DFT results

PET-OMat-S (machine-learned potential) gives Cd1 Hg1 S1 Se1 [No. 156] (+1.5% uniaxial strain along [11-20], other dimensions held) (remark: without LO-TO splitting) a top optical phonon of 226 cm-1.
GFN1-xTB (tight binding) gives hcp Ag [P63/mmc] (-1.5% biaxial strain in the (0001) plane) (remark: without LO-TO splitting) a top optical phonon of 156 cm-1.
SevenNet-0 (machine-learned potential) predicts that Cr1 Mo1 O6 [No. 123] (remark: without LO-TO splitting) has a top optical phonon of 630 cm-1.
PET-OMat-S (machine-learned potential) gives Mg1 Pb3 Se2 Te2 [No. 156] (remark: without LO-TO splitting) a top optical phonon of 256 cm-1.
PBEsol predicts that Ti2MoIr [Fm-3m] (on the lattice of Ti2MoAl) (remark: without LO-TO splitting) has a top optical phonon of 254 cm-1.
SevenNet-l3i5 (machine-learned potential) predicts that O3 Pb1 Ru1 Te1 [No. 38] (remark: without LO-TO splitting) has a top optical phonon of 550 cm-1.
PBEsol predicts that ruthenium (at 2 GPa) (remark: without LO-TO splitting) has a top optical phonon of 271 cm-1.
LDA predicts that alpha-lead(II) oxide [No. 129] (remark: without LO-TO splitting) has a top optical phonon of 429 cm-1.
GFN1-xTB (tight binding) gives ordered AlP<sub>0.5</sub>As<sub>0.5</sub> [No. 160] (+1.2% biaxial strain in the (0001) plane) (remark: without LO-TO splitting) a top optical phonon of 389 cm-1.
SevenNet-0 (machine-learned potential) gives Al2 Ga1 In1 O6 [No. 8] (-3% biaxial strain in the (010) plane, other dimensions held) (remark: without LO-TO splitting) a top optical phonon of 814 cm-1.
r2SCAN gives wurtzite aluminum phosphide (remark: without LO-TO splitting) a top optical phonon of 438 cm-1.
MACE-MPA-0+D3(BJ) (machine-learned potential) predicts that Mo1 Se2 Te2 W1 [No. 156] (-2.4% uniaxial strain along [1-100], other dimensions held) (remark: without LO-TO splitting) has a top optical phonon of 314 cm-1.
r2SCAN gives rock-salt SnTe [Fm-3m] (-3% biaxial strain in the (001) plane) (remark: without LO-TO splitting) a top optical phonon of 36 cm-1. When unstrained SnTe (rock salt, Fm-3m) is measured, the zone-centre TO phonon is 3.2 meV (4 K).
PET-OMAD-S (machine-learned potential) gives O5 W1 Zr1 [No. 107] (remark: without LO-TO splitting) a top optical phonon of 1003 cm-1.
LDA predicts that GaAlAsSb [P3m1] (-1.6% biaxial strain in the (0001) plane) (remark: without LO-TO splitting) has a top optical phonon of 345 cm-1.
PBEsol predicts that thallium bismuth sulfide [No. 166] (remark: without LO-TO splitting) has a top optical phonon of 237 cm-1.
PBE predicts that TiCuAl [P3m1] (remark: without LO-TO splitting) has a top optical phonon of 286 cm-1.
LDA predicts that Cd5 S2 Se1 Te2 [No. 119] (remark: without LO-TO splitting) has a top optical phonon of 280 cm-1.
r2SCAN+rVV10 predicts that Sn2S2SeTe [P3m1] (on the lattice of Mo2S2SeTe) (remark: without LO-TO splitting) has a top optical phonon of 389 cm-1.
AM05 gives nickel monocarbide [No. 225] (remark: without LO-TO splitting) a top optical phonon of 116 cm-1.
r2SCAN predicts that wurtzite AlN [P63mc] (+1.6% uniaxial strain along [0001], other dimensions held) (remark: without LO-TO splitting) has a top optical phonon of 729 cm-1. As measured, AlN (F-43m) has a highest zone-centre phonon of 646 cm⁻¹ (film, infrared spectroscopic ellipsometry).
PBEsol predicts that Mo1 Si6 W2 [No. 21] (+1.5% biaxial strain in the (100) plane) (remark: without LO-TO splitting) has a top optical phonon of 406 cm-1.
PET-OMat-S (machine-learned potential) predicts that Al2 Mg2 Sr1 [No. 8] (remark: without LO-TO splitting) has a top optical phonon of 333 cm-1.
GFN1-xTB (tight binding) gives Co1 Ni1 Si2 [No. 123] (-3.6% biaxial strain in the (100) plane) (remark: without LO-TO splitting) a top optical phonon of 352 cm-1.